DFT results

According to DFT-r2SCAN, Cu₂GaBS₄ (I-42m) has a bulk modulus B_0 of 103 GPa.

At the DFT-HSE06 level, orthorhombic perovskite yttrium scandate shows a computed direct gap E_g^dir of 6.34 eV.

At the DFT-r2SCAN level, Nb₈GaC₄ (C2/m) shows an E_form of -0.53 eV/atom.

At the DFT-PBEsol level, InGaTe3 (Cc) shows a magnetic moment of 0.00 μB per atom.

According to DFT-HSE06, CdSnSbP (Cc) has a computed bandgap of 0.59 eV.

According to phonons alone in r²SCAN, at 300 K, Hf₅O₂N₅ (C2/m) has an electron MFP at 300 K from r²SCAN of 8.0 nm.

At the DFT-r2SCAN level, the (211) surface of GdPt₃ (Pm-3m) shows a surface energy σ of 1.79 J/m2.

According to Boltzmann equation in the hybrid HSE06, with Sr's mass set to 24.3, SrMg₂N₂ (P-3m1) (temperature: 300, mass of: Sr, mass: 24.3) has a relative coherence contribution to the lattice thermal conductivity at 300 K (BTE, HSE06, mass of one element modified) of 2.70 %, a four-phonon scattering fraction for heat-carrying phonons at 300 K (BTE, HSE06, one element's mass changed) of 5.2 %, a phonon mean free path at 50% cumulative lattice thermal conductivity at 300 K (BTE, HSE06, one element's mass changed) of 20.5 nm, a κ_lat(300 K) along the a axis from the BTE with HSE06 force constants and mass substitution on one element of 15.01 W/(m K), a HSE06 phonon thermal conductivity in the b direction at 300 K from Boltzmann transport theory with one element's mass artificially altered of 15.01 W/(m K) and a lattice thermal conductivity along the c axis at 300 K (BTE, HSE06) with the atomic mass of one element altered of 12.15 W/(m K).

At the DFT-r2SCAN level, calcium metatantalate (CaTa₂O₆) (Pnma) shows a κ_L along a at 300 K (BTE, r2SCAN) of 4.26 W/(m K), a r2SCAN lattice thermal conductivity κ_L in the b direction at 300 K from the phonon Boltzmann equation of 9.80 W/(m K), a lattice thermal conductivity along [001] at 300 K obtained by solving the BTE with r2SCAN force constants of 3.69 W/(m K), a thermal-conductivity-weighted median phonon mean free path at 300 K from r2SCAN BTE calculations of 24.0 nm, an isotropic average of the lattice thermal conductivity tensor at 300 K without isotopic disorder (phonon Boltzmann equation, r2SCAN meta-GGA) of 5.97 W/(m K) and a r2SCAN BTE 4ph share of heat-carrying phonon scattering at T = 300 K of 5.4 %.

At the r²SCAN+U level, FeAlTiO₅ (Cmc2₁) shows a largest site-resolved magnetic moment of 3.90 μ_B and an energetic preference for ferromagnetism over the lowest-lying alternative ordering of -70 meV per magnetic atom.

At the DFT-HSE06 level, CuPt₂S₄ (P2/m) shows a computed direct gap E_g^dir of 1.35 eV.

According to r²SCAN+DMFT at 600 K with no U on the anions and a fixed double counting, paramagnetic, from the conductivity under 0.5 eV, TiFeAs (P-62m) has a plasma energy from the DMFT conductivity integrated up to 0.5 eV of 3.08 eV.

According to DFT-HSE06, BaSr₂(PO₄)₂ (R-3m) has an average volume per atom of 13.4 Å3/atom.

According to r²SCAN+rVV10, from the Fermi surface, Ti₂NiB₂ (Cmmm) has an average plasma frequency ω_p of 4.12 eV.

At the DFT-r2SCAN level, Ag2HgGeSeS3 (Cm) shows an effective hole mass m_h* along the direction of largest mass of 2.97 m_0, a VB1–VB2 splitting at the VBM of 0.07 eV, a smallest separation ΔE_min to the next band for near-edge hole states of 0.02 eV and a depth of the highest opposite-spin valence state below the valence band maximum of 0.00 eV.

According to r²SCAN+rVV10, Ta₃B₂ (P4/mbm) has a magnetic moment of 0.00 μB per atom.

According to r²SCAN+U, CaMnSnO₄ (Pnma) has a modulus of elasticity in shear of 43 GPa and a modulus of elasticity in tension of 113 GPa.

According to DFT-r2SCAN, the (011) surface of Sc₆Fe₂Hg (Immm) has a surface energy σ of 1.38 J/m2.

At the DFT-r2SCAN level, Sr₂TmNbO₆ (Imm2) shows an E_form of -3.39 eV/atom.

According to r²SCAN+rVV10, Nd₄AsTe₃ (C2/m) (remark: 4f moments left out) has a magnetic moment of 0.00 μB per atom.

According to DFT-r2SCAN, the (11-22) surface of Sc5Pb3 (P63/mcm) has a surface energy σ of 1.08 J/m2.

According to DFT-r2SCAN, CaCu2As2 (I4/mmm) has an ω_max(Γ) without LO-TO splitting of 197 cm⁻¹ and a min. optical phonon freq. of -57 cm⁻¹.

At the DFT-r2SCAN level, MgFe6Ge6 (P6/mmm) shows an average volume per atom of 13.8 Å3/atom. As measured, it has a volume of 13.76 Å³/atom (diffraction).

At the DFT-r2SCAN level, La4Ge2I3 (P-3m1) shows a λ⟨ω²⟩ of 45.7 meV² and a logarithmic average phonon frequency ω_log in r2SCAN of 10.7 meV.